Calculated properties

[r2SCAN+rVV10] trigonal SnPBr (space group P3m1, #156), at 0.5 GPa: volume change = -1.901 %
[MACE-MPA-0 (machine-learned potential)] orthorhombic ordered Ge₀.₂₅Si₀.₇₅O₂ (space group Imm2, #44): formation energy from the elements = -2.52 eV/atom
[AM05] hexagonal vanadium mononitride (space group P6₃/mmc, #194): N(E) within ~0.2 eV of EF = 0.350 states/eV per atom
[PBEsol] CdHgZnSe3 (space group P3m1): volume per atom = 26.4 Å3/atom
[PBEsol] cubic Cs₂GeI₆ (space group Fm-3m, #225): volume per atom = 40.4 Å3/atom
[PET-OMat-S (machine-learned potential)] rock-salt VC (space group Fm-3m), -2% biaxial strain in the (001) plane: minimum optical phonon frequency ω_min at the Γ point (imaginary modes negative) = 565.5 cm-1
[LDA] ZrCo6Ge6 (space group P6/mmm), +1.5% biaxial strain in the (0001) plane: computed energy gap = 0.00 eV
[PET-OMat-S (machine-learned potential)] β-Al₂Ca₃N₄, +2% [001] uniaxial strain, lateral dimensions fixed: E_strained − E_unstrained = 2.882 meV per atom, longitudinal stress in uniaxial tension (+) or compression (−) = 3.325 GPa
[PBE] ordered Cd₀.₅Zn₀.₅Cl₂, two-dimensional structure, ε_biax = +2.4% in plane (remark: without LO-TO splitting): highest phonon wavenumber at q = 0 (without LO–TO splitting) = 233 cm-1
[PBE+D3] orthorhombic Al₄P₂AsSb (space group Pmm2, #25): average electron effective mass = 0.27 m₀
[PBE+U] cubic perovskite HfSnO₃ (remark: without LO-TO splitting): highest phonon wavenumber at q = 0 (without LO–TO splitting) = 562 cm-1
[revTPSS] rhombohedral InCo₃BiS₂ (indium cobalt bismuth sulfide) (space group R-3m, #166): N(E) within ~0.2 eV of EF = 0.342 states/eV per atom, spin polarization around the Fermi energy = 59.88 %, maximum site-projected spin moment = 0.354 μB
[HSE06] NdS (space group Fm-3m): computed energy gap = 0.00 eV [lab value: band gap = 0 eV (NaCl type, a metal, no gap)]
[HSE06@PBE] rock-salt GaN (space group Fm-3m), -1.5% biaxial strain in the (001) plane: computed smallest valence-to-conduction band gap at the same k-point = 3.416 eV [lab value: unstrained GaN (P63mc): band gap = 3.4 eV (bulk)]
[MACE-MPA-0 (machine-learned potential)] MgCd2HgSe4 (space group Pmm2), +1.5% uniaxial strain along [010]: E_strained − E_unstrained = 0.805 meV per atom, longitudinal stress in uniaxial tension (+) or compression (−) = 0.578 GPa
[r2SCAN] monoclinic Sn₃Si₄C₅Ge₂ (space group Cm, #8) (remark: doubtful: it includes the strain energy of another functional's geometry): formation energy from the elements = 0.37 eV/atom
[PBE] Y3TaO7 (space group C2221): harmonic mean of the directional hole effective masses = 1.881 m₀
[PBEsol] tetragonal ordered AlAs₀.₅Sb₀.₅ (space group P-4m2, #115), (001)-plane biaxial strain: +3%, cell clamped out of plane: harmonic mean of the directional hole effective masses = 0.149 m₀, E_strained − E_unstrained = 18.47 meV per atom, average in-plane normal stress (+ tensile, − compressive) = 3.670 GPa
[PBE+SOC] orthorhombic intermetallic Ag₃Hg₃Sn₂ (space group Pmm2, #25): computed energy gap = 0.00 eV
[SCAN] In2Ga2SSe3 (space group P3m1), +2% biaxial strain in the (0001) plane, other dimensions held: computed smallest valence-to-conduction band gap at the same k-point = 0.683 eV
[PBE] tetragonal Ba₂TiRuO₆ (barium titanium ruthenium oxide) (space group P4/mmm, #123): volume per atom = 13.1 Å3/atom
[PBEsol] HfZrSn2Se8, sheet, +2.4% uniaxial strain along a shortest lattice vector, other dimensions held: computed energy gap = 0.00 eV
[PBE] MoWS₃Se, two-dimensional structure (remark: doubtful): ionization energy = 5.49 eV
[HSE03] hexagonal TaFeSe₂Te₂ (space group P-6m2, #187): computed energy gap = 0.00 eV
[PBE+D3(BJ)] hexagonal ordered In₀.₅Ga₀.₅S (space group P-6m2, #187): B0 = 32 GPa
[PBEsol] hexagonal Li₆CS (space group P-6m2, #187): computed energy gap = 0.00 eV
[PBEsol] monoclinic NiIrGeSi (space group Pm, #6): N(E) within ~0.2 eV of EF = 0.342 states/eV per atom
[PBEsol] LiNi (space group Pm-3m): average vF = 3.647 10⁵ m/s
[SevenNet-0+D3(BJ) (machine-learned potential)] γ-H₂CdO₂: B0 = 60 GPa [lab value: H2CdO2 (P-3m1): bulk modulus = 37.6 GPa (powder, 300 K, X-ray diffraction in a diamond anvil cell)]
[MACE-MPA-0 (machine-learned potential)] orthorhombic BiCuSCl₂ (space group Cmcm, #63), -3% [010] uniaxial strain, lateral dimensions fixed: E_strained − E_unstrained = 2.326 meV per atom, longitudinal stress in uniaxial tension (+) or compression (−) = -1.171 GPa
[LDA] cubic strontium titanium oxide (space group Pm-3m, #221), in the SrZrO₃ lattice: νH = 0.149, isotropic aggregate VP = 6.420 km s⁻¹, vt (polycrystal) = 4.122 km s⁻¹, Debye temperature from elastic constants = 561.7 K [lab value: unstrained SrTiO3 (I4/mcm): Debye temperature = 513 K (single crystal, calorimetric, low-temperature specific heat); unstrained SrTiO3 (perovskite structure, Pm-3m): transverse speed of sound = 4.78 km/s (polycrystal); unstrained SrTiO3 (perovskite, Pm-3m): Poisson's ratio = 0.226 (298 K, Hill average of single-crystal elastic constants, ultrasonic pulse); unstrained SrTiO3 (perovskite, cubic, Pm-3m): longitudinal speed of sound = 8.029 km/s (298 K, Hill average of single-crystal constants, ultrasonic pulse)]
[r2SCAN] YPbPI2 (space group P-6m2): harmonic mean of the directional hole effective masses = 1.023 m₀